Computed values

DFT (LDA) run on monoclinic As3 Ga4 In1 Sb2 [Cm, monoclinic] (remark: doubtful: it includes the strain energy of another functional's geometry) finished: E_f = -0.21 eV per atom
DFT (LDA) run on cubic Al2 Ru1 [Fm-3m, cubic] finished: E_f = -0.32 eV per atom
MACE-MPA-0 (machine-learned potential) run on tetragonal Co1 Ni1 Si4 [P4/mmm, tetragonal] finished: E_f = -0.45 eV per atom
DFT (LDA) run on trigonal Pb2 Se1 Sn1 Te2 [P-3m1, trigonal] (remark: doubtful: it includes the strain energy of another functional's geometry) finished: E_f = -0.37 eV per atom
DFT-PBE run on trigonal As1 Ga2 Sb1 [P3m1, trigonal] finished: E_f = -0.21 eV per atom
rev-vdW-DF2 run on HfTaS2Te2 [P2/m] finished: E_f = -0.99 eV per atom
DFT-PBEsol run on monoclinic Al1 Ga1 In2 O6 [Cm, monoclinic] finished: E_f = -1.99 eV per atom
DFT (LDA) run on tetragonal Ag3 Cl1 Cr1 O4 [P4/nmm, tetragonal] finished: E_f = -1.10 eV per atom
SevenNet-l3i5+D3(BJ) (machine-learned potential) run on rhombohedral Mg1 Se2 Zn1 [R3m, rhombohedral] finished: E_f = -0.93 eV per atom
DFT (LDA) run on monoclinic Al3 As8 Ga2 In3 [Pm, monoclinic] finished: E_f = -0.32 eV per atom
PET-OMat-S (machine-learned potential) run on monoclinic Ge1 Sb4 Sn1 Te8 [Cm, monoclinic], 2D sheet, 1L (remark: doubtful: it includes the strain energy of another functional's geometry) finished: E_f = -0.12 eV per atom
DFT-PBEsol run on monoclinic Al1 Ga1 S3 [Cc, monoclinic] finished: E_f = -0.87 eV per atom
LAK run on orthorhombic Cd4 S1 Se1 Te2 [Pmm2, orthorhombic] (remark: doubtful: it includes the strain energy of another functional's geometry) finished: E_f = -0.69 eV per atom
PET-OMAD-S (machine-learned potential) run on monoclinic Hf1 S4 Zr1 [C2/m, monoclinic] (remark: doubtful: it includes the strain energy of another functional's geometry) finished: E_f = -1.60 eV per atom
PBE+D3(BJ) run on monoclinic Mo1 S6 Te2 W3 [Pm, monoclinic] finished: E_f = -0.72 eV per atom
BLYP run on tetragonal Hf2 O8 Ti1 Zr1 [I-4, tetragonal] finished: E_f = -3.64 eV per atom
MACE-MPA-0 (machine-learned potential) run on tetragonal Cd2 Pb2 S1 Se3 [I4/mmm, tetragonal] finished: E_f = -0.49 eV per atom
DFT (LDA) run on cubic thallium vanadium sulfide [I-43m, cubic] (remark: doubtful: it includes the strain energy of another functional's geometry) finished: E_f = -0.62 eV per atom
DFT-PBE run on Nb2AsP [Pc] (remark: doubtful: it includes the strain energy of another functional's geometry) finished: E_f = -0.81 eV per atom
DFT-PBEsol run on trigonal Au1 Cu3 Sn4 [P-3m1, trigonal] finished: E_f = -0.11 eV per atom
DFT (LDA) run on hexagonal As1 Co3 Mn3 Sb2 [P-62m, hexagonal] (remark: doubtful: it includes the strain energy of another functional's geometry) finished: E_f = 0.07 eV per atom
DFT-r2SCAN run on monoclinic Ba2 O6 Sb1 V1 [Pm, monoclinic] (remark: doubtful: it includes the strain energy of another functional's geometry) finished: E_f = -2.45 eV per atom
WC run on scheelite-type lead tungsten oxide [I41/a, tetragonal] (remark: doubtful: it includes the strain energy of another functional's geometry) finished: E_f = -1.93 eV per atom; vs expt.: formation enthalpy -1122 kJ/mol (298 K)
revPBE run on orthorhombic O5 Ti1 W1 [Pmn21, orthorhombic] (remark: doubtful: it includes the strain energy of another functional's geometry) finished: E_f = -2.34 eV per atom
DFT-PBE run on hexagonal Li5 Zn1 [P-62m, hexagonal] finished: E_f = -0.07 eV per atom
r2SCAN+D3(BJ) run on monoclinic Bi5 Sb1 Te9 [Cm, monoclinic] finished: E_f = -0.25 eV per atom
DFT-r2SCAN run on tetragonal H2 K1 N1 [P42/ncm, tetragonal] finished: E_f = -0.43 eV per atom; vs expt.: H2 K1 N1 (P21/m): formation enthalpy -129 kJ/mol, or -0.334 eV/atom (298 K)
PET-OMAD-S (machine-learned potential) run on orthorhombic Si4 Ti1 V1 [Amm2, orthorhombic] finished: E_f = -0.54 eV per atom
DFT (LDA) run on monoclinic Al2 N8 Si3 Zn3 [Pm, monoclinic] finished: E_f = -1.19 eV per atom
DFT-PBE run on Fe2SeS, sheet (remark: doubtful) finished: E_f = -0.40 eV per atom
PBE+D3(BJ) run on 4H-PbI2 [P63mc] finished: E_f = -0.94 eV per atom; vs expt.: PbI2 (P-3m1): formation enthalpy -175.48 kJ/mol (298 K)
DFT-PBE run on B1 lithium chloride (remark: doubtful: it includes the strain energy of another functional's geometry) finished: E_f = -1.84 eV per atom; vs expt.: formation enthalpy -94 kcal/mol